Simulation summary

Compound, Symmetry, System, observed, Method, Remark, Result
SrCuO2, Cmmm, -, -, PBEsol, -, mean density of states in a window of roughly ±0.2 eV centred on EF 0.278 states/eV per atom; Voigt–Reuss–Hill shear modulus 45.57 GPa; E_VRH 120.6 GPa; Hill-averaged Poisson ratio 0.323; longitudinal acoustic velocity (polycrystalline average) 5.467 km/s; transverse acoustic velocity vT in polycrystalline form 2.797 km/s
UAs, P63/mmc, started as NiAs type, "UAs (Fm-3m): formation enthalpy -234.3 kJ/mol (298.15 K, National Bureau of Standards selected thermochemical value)", PBEsol, -, formation enthalpy -0.39 eV atom⁻¹
Ta3W13, Amm2, under 2.5 GPa, -, r2SCAN, -, longest center-to-vertex distance in the Ta coordination polyhedron 2.794 Å; volume change -0.830 %
V2Al, Fmmm, -, -, PBEsol, -, bulk modulus K 165 GPa
MgRuIn, Amm2, -, -, r2SCAN, -, density 7.812 g/cm3; nearest-neighbor distance averaged over all atoms 2.767 Å; cell parameter a 4.415 Å; unit-cell edge length b 3.362 Å; length of lattice vector c 13.76 Å; mean distance between the indium site and the 10 closest atoms 2.848 Å
TaMnSe5, P21/m, -, -, PBEsol, not the ground state; doubtful: it includes the strain energy of another functional's geometry, formation enthalpy -0.56 eV atom⁻¹
SiMnSe4, C2/m, -, -, HSE06, -, total magnetic moment per atom 0.50 μ_B/atom
CaCu4As2, R-3m, -, -, PET-OMat-S (machine-learned potential), -, cell volume per atom 16.2 A^3/atom
Ti3PtS8, R-3m, biaxially strained by +3% in the (0001) plane, -, HSE06+D3, -, calculated VBM–CBM gap 1.10 eV
Pt5Ni2, I4/mmm, -, -, MEAM (force field), -, cell volume per atom 13.8 A^3/atom
AgCu2Al3, P-3m1, -, -, EAM (force field), without LO-TO splitting, highest Γ-point phonon frequency 272 1/cm
ordered LuTe0.5S0.5, R3m, -, -, HSEsol+SOC, -, mean density of states in a window of roughly ±0.2 eV centred on EF 0.114 states/eV per atom; total energy with respect to the R-3m structure -47.62 meV/atom
C18H24N2O4, P-1, under 2 GPa, -, rVV10, doubtful, hole effective mass (harmonic mean over directions) 1.402 m_0
Ta3W2CN4, P3m1, -, -, PET-OMat-S (machine-learned potential), without LO-TO splitting, highest Γ-point phonon frequency 704 1/cm
GeH3F, P21/c, -, -, rev-vdW-DF2, -, conduction-band effective mass 0.59 m_0
ordered CuIn0.5Al0.5S0.5Se1.5, P1, -, -, PBEsol, -, cell volume per atom 21.8 A^3/atom
Y4SnAsS2, P2/m, -, -, PET-OMAD-S (machine-learned potential), -, Voigt–Reuss–Hill shear modulus 39.82 GPa; E_VRH 101.8 GPa; Hill-averaged Poisson ratio 0.278; longitudinal acoustic velocity (polycrystalline average) 4.867 km/s; transverse acoustic velocity vT in polycrystalline form 2.699 km/s; elastic Debye temperature θD 313.4 K
PtSCl2, P-1, biaxially strained by +2.4% in the (100) plane, -, rev-vdW-DF2, -, elastic strain energy 1.652 meV/atom; ⟨σ∥⟩ (tension positive) 0.612 GPa
Sr2LaRuO6, P-1, -, -, HSE06, -, formation enthalpy -2.49 eV atom⁻¹
4H-SiC, P63mc, +2.4% shear strain between [1-100] and [0001], "unstrained SiC (4H, P63mc): hole mass 1 m_e (density-of-states)", GLLB-SC, -, hole effective mass (harmonic mean over directions) 0.644 m_0
NOCl, Pnma, under 2 GPa, -, HSE06+D3, -, cell volume per atom 16.7 A^3/atom
ordered CdSe0.5Te0.5, P-4m2, -, -, r2SCAN+SOC, -, hole effective mass (harmonic mean over directions) 0.169 m_0
PbWS2Se2, P-3m1, -, -, r2SCAN+rVV10, -, calculated VBM–CBM gap 0.00 eV
MnPt2Se6, C2/m, spin polarization neglected, -, LDA, doubtful: it includes the strain energy of another functional's geometry, E − EFM (FM-initialized reference) 731.9 meV per Mn atom